Calculated properties

Formula; Space group; Method; Remark; Result; lab value
PbSnS2; No. 26; r2SCAN, of the electrons alone, at long wavelengths; -; "birefringence magnitude 0.256; refractive index (RI) 3.451"; -
Zr5Si3; I4/mcm; r2SCAN; -; cell volume per atom 19 Å3/atom; Zr5Si3 (P63/mcm): volume = 18.71 Å³/atom (diffraction)
Tl2ThSn2Te5; No. 12; r2SCAN+rVV10; without LO-TO splitting; maximum zone-center phonon frequency (no LO-TO splitting) 140 cm-1; -
MgTeCl6; No. 148; r2SCAN+rVV10; -; formation energy per atom -1.3 eV per atom; -